{"formula": "Fe₃Sn₂", "sg": "R-3m", "case": "external pressure of 1.5 GPa", "xc": "PBEsol", "net spin moment [μB per atom]": 1.19, "lab value": "Fe3Sn2 (R-3m): net moment = 1.26 μB/atom (roughly, at 5 K, by magnetometry, on a single crystal)"}
{"formula": "Mg₂GeTe₄", "sg": "I-42m", "xc": "PBEsol", "frequency of the lowest Γ-point optical mode (negative values denote imaginary frequencies) [cm⁻¹]": 42.85}
{"formula": "BaSrIn2P2", "sg": "P-3m1", "xc": "PBEsol", "formation enthalpy [eV atom⁻¹]": -0.65}
{"formula": "C₄H₇I₂NS₂", "sg": "Cc", "case": "+2.4% uniaxial deformation along [010]", "xc": "r²SCAN", "cell volume per atom [Å^3/atom]": 16.0, "lab value": "unstrained C4H7I2NS2 (Cc): volume = 15.58 Å³/atom (293 K, diffraction)"}